Computed values

La2Au (space group Pnma) by r2SCAN meta-GGA -> mean atomic volume 30.6 Å³/atom
Na2(IO3)(OH) (space group Pmn21) by r2SCAN meta-GGA -> mean atomic volume 13.3 Å³/atom
SrCoRhP2 (space group I-4m2) by r2SCAN meta-GGA -> mean atomic volume 17.7 Å³/atom
Cu2HfS3 (space group P21/m) by r2SCAN+rVV10 -> mean atomic volume 19.0 Å³/atom
TaV4Sb4 (space group I4/m) by r2SCAN meta-GGA -> mean atomic volume 19.9 Å³/atom
ordered Na2AuSb0.5As0.5 (space group Amm2) by r2SCAN meta-GGA -> mean atomic volume 24.1 Å³/atom
TlRhUS3 (space group Cmcm) by r2SCAN meta-GGA -> mean atomic volume 23.1 Å³/atom
TlAgBeF4 (space group P21/m) by r2SCAN meta-GGA -> mean atomic volume 14.3 Å³/atom
ZnMoF6 (space group C2/m) by r2SCAN+U+rVV10 -> mean atomic volume 12.7 Å³/atom
La6FeBr10 (space group P41) by r2SCAN+rVV10 -> mean atomic volume 30.1 Å³/atom [measured: volume 30.09 Å³/atom (293 K, diffraction)]
Ba3Si2P4 (space group C2/c) by r2SCAN+rVV10 -> mean atomic volume 26.6 Å³/atom
NaMgHg2F8 (space group C2/m) by r2SCAN meta-GGA -> mean atomic volume 14.3 Å³/atom
MgFe4B4 (space group P42/n) by r2SCAN meta-GGA -> mean atomic volume 10.0 Å³/atom
Pr4O4(AsO4)Br (space group P42/m) by r2SCAN meta-GGA -> mean atomic volume 16.8 Å³/atom
Ti4MnPd (space group P4/mmm) by r2SCAN meta-GGA -> mean atomic volume 15.6 Å³/atom
Ca3Au2Al4 (space group C2/m) by r2SCAN meta-GGA -> mean atomic volume 23.0 Å³/atom
Ba3Sb2Se7 (space group C2/c) by r2SCAN+rVV10 -> mean atomic volume 32.1 Å³/atom
Ca3Pt4Si4 (space group Immm) by r2SCAN meta-GGA -> mean atomic volume 19.4 Å³/atom
Mg2Pt2Ga3 (space group C2/m) by r2SCAN meta-GGA -> mean atomic volume 17.1 Å³/atom
Ti4NbCo5 (space group P4/mmm) by r2SCAN meta-GGA -> mean atomic volume 13.6 Å³/atom
Ag2SbSe2S (space group Cmc21) by r2SCAN+rVV10 -> mean atomic volume 24.5 Å³/atom
UPtSn (space group P-62m) by r2SCAN meta-GGA -> mean atomic volume 22.6 Å³/atom [measured: UPtSn (F-43m): volume 24.14 Å³/atom (diffraction)]
Cr3Am(BO3)4 (space group C2) by r2SCAN+U -> mean atomic volume 9.9 Å³/atom
FeV2Se4 (space group Cm) by r2SCAN meta-GGA -> mean atomic volume 19.2 Å³/atom